{"compound": "AlB2-type yttrium diboride", "space_group": "No. 191", "system": "(0001) biaxial strain, ε = +2%", "method": "LDA", "mean atomic volume [Å^3/atom]": 12, "lab value": "unstrained YB2 (P6/mmm): volume 11.98 Å³/atom (diffraction)"}
{"compound": "InSnTe2 (indium tin telluride)", "space_group": "No. 123", "system": "(001) biaxial strain, ε = -0.5%", "method": "LDA", "mean atomic volume [Å^3/atom]": 29}
{"compound": "FeCoB (iron cobalt boride)", "space_group": "No. 8", "method": "MACE-MPA-0 (machine-learned potential)", "mean atomic volume [Å^3/atom]": 9}
{"compound": "rock salt silicon carbide", "method": "PBE", "mean atomic volume [Å^3/atom]": 8, "lab value": "SiC (24-layer polytype, R3m): volume 10.37 Å³/atom (diffraction)"}